KAlP4O12 (C2/m): theory against experiment

### Volume
| source | value | notes |
|---|---|---|
| r²SCAN | 14.15 Å³/atom | calculated |
| lab | 14.05 Å³/atom | 296 K, diffraction |